hafnium disulfide (space group P21/c, no. 14) / PBEsol / B_0: 74 GPa; vs measured: HfS2 (P-3m1): bulk modulus = 31.9 GPa
Mg3O4Zn (space group Cmmm, no. 65) / r2SCAN+rVV10 / mean atomic volume: 9.3 Å3/atom
Ag3CoCr3O8 (space group C2/m, no. 12) / PBE+U / largest local magnetic moment (spin contribution): 2.920 Bohr magnetons
Al4Se3S (space group P3m1) / r2SCAN+D3(BJ) (remark: without LO-TO splitting) / highest phonon wavenumber at q = 0 (without LO–TO splitting): 475 cm⁻¹
Cr3HfN4 (space group Cmmm, no. 65) / PBEsol / theoretical density: 8.668 g/cc / avg. NN distance r_NN: 2.071 Å / lattice parameter along the a axis: 5.883 Å / cell length b: 8.410 Å / unit-cell edge length c: 3.024 Å / mean distance d_avg of the 6 nearest atoms from the Cr site: 2.087 Å
Ba2LaNbO6 (space group Fm-3m, no. 225) / HSE06@PBE / computed VBM–CBM gap: 4.87 eV
HfSe10Ti4 (space group P-3m1, no. 164), (0001)-plane biaxial strain: +0.8% / PBE+D3(BJ) / out-of-plane strain normal to (0001): -0.375 %
Al2GaInO6 (space group Cm, no. 8), -1% axial strain in the [100] direction / PBEsol / mean atomic volume: 10.8 Å3/atom
InN4Sc3 (space group R-3m, no. 166), +2.4% axial strain in the [0001] direction / PBEsol / lattice parameter along the a axis: 3.193 Å / unit-cell edge length c: 31.84 Å / theoretical density: 5.417 g/cc / avg. NN distance r_NN: 2.257 Å / minimum first-shell coordination distance d_min of Sc: 2.238 Å / longest center-to-vertex distance in the Sc coordination polyhedron: 2.267 Å
beta-titanium / PBE / mean atomic volume: 17.2 Å3/atom; vs measured: volume = 17.68 Å³/atom (298 K, diffraction)
Br4Eu3F4Sr (space group P4mm, no. 99) / PBE+U / magnetic moment per atom: 1.75 μB/atom
Al2Ni (space group P-3m1, no. 164) / PBEsol (remark: doubtful: differences from other cells or methods may come from unequal k-meshes, smearings or other settings; without LO-TO splitting) / highest phonon wavenumber at q = 0 (without LO–TO splitting): 363 cm⁻¹
RuNi3Ge4 (space group Pm), +1.2% uniaxial strain along [001] / SevenNet-0 (machine-learned potential) (remark: doubtful: it relaxed to a cell whose proportions differ from the given one's by over 8%) / mean atomic volume: 14.1 Å3/atom
AsSSe2Tl3 (space group Cm, no. 8), -0.8% axial strain in the [001] direction / PBEsol / directional harmonic mean hole mass ⟨1/m_h*⟩⁻¹: 0.434 m₀
Cu3Mg3P4 (space group P-43m, no. 215), in the unit cell of Mg3Cu3As4 / PBE / density of states within about 0.2 eV of the Fermi energy: 0.596 states/eV per atom
AlInO3 (space group R3c, no. 161) / r2SCAN / B_0: 191 GPa
Al8NP7 (space group R3m, no. 160) / MACE-MPA-0 (machine-learned potential) / B_0: 98 GPa
K3CoF5 (space group I4/mcm) / PBE+U / formation energy per atom: -2.75 eV per atom
BaO6PbSn2 (space group Pmm2, no. 25) / PBE / lattice parameter along the a axis: 4.176 Å / cell length b: 8.329 Å / unit-cell edge length c: 4.175 Å / theoretical density: 7.752 g/cc / avg. NN distance r_NN: 2.207 Å / minimum first-shell coordination distance d_min of Sn: 2.056 Å
YAl2N3 (space group P-3m1) / PBE / elastic modulus C33: 475.4 GPa / elastic modulus C44: 118.8 GPa / ν_VRH: 0.259 / longitudinal wave velocity of the polycrystalline aggregate: 8.529 km s⁻¹ / v_t (polycrystal): 4.865 km s⁻¹ / Debye characteristic temperature from elastic data: 734.5 K
GeSi3Sn4 (space group Pmm2, no. 25), (010)-plane biaxial strain: -1.2% / r2SCAN / E_strain: 3.486 meV/atom / mean in-plane stress (negative in compression): -1.636 GPa
FeH4Li (space group Cmmm, no. 65) / r2SCAN+rVV10 / magnetic moment per atom: 0.31 μB/atom
scandium niobate (space group Cmmm, no. 65), +2.4% biaxial strain in (010), no Poisson relaxation / PBE / CBM effective mass: 0.89 m₀
Ge4Si3 (space group R3m), -3.6% biaxial strain in the (0001) plane, other dimensions held / PBE / E_strain: 37.05 meV/atom / mean in-plane stress (negative in compression): -8.005 GPa
Al5InN6 (space group Cm, no. 8) / PBEsol / lattice parameter along the a axis: 16.59 Å / cell length b: 3.169 Å / unit-cell edge length c: 5.119 Å / theoretical density: 4.119 g/cc / avg. NN distance r_NN: 1.906 Å / lattice angle β of the conventional cell: 90.26 deg
Sc4InN5 (space group R-3m), +0.8% biaxial strain in the (0001) plane / PBEsol / out-of-plane strain normal to (0001): -0.397 %
AuSiV6 (space group Pm-3, no. 200) / LDA / density of states within about 0.2 eV of the Fermi energy: 1.840 states/eV per atom / largest local magnetic moment (spin contribution): 0.000 Bohr magnetons
Ba3O9SnTi2 (space group Pmm2, no. 25), -0.8% axial strain in the [100] direction / vdW-DF-C09 / computed E_g (direct): 2.295 eV
ZrRe2Mo (space group P2/m), at 10 GPa / MACE-MPA-0 (machine-learned potential) / mean atomic volume: 15.9 Å3/atom
PbSeTeZn (space group P3m1, no. 156) / PW91 / directional harmonic mean hole mass ⟨1/m_h*⟩⁻¹: 0.463 m₀
AsSSbTe2, atomically thin sheet, in-plane strain: +1%, biaxial / LDA (VWN) / computed VBM–CBM gap: 0.66 eV
AlGaIn2O6 (space group P-6m2, no. 187), +3.6% biaxial strain in (0001), no Poisson relaxation / PW91 / computed E_g (direct): 1.656 eV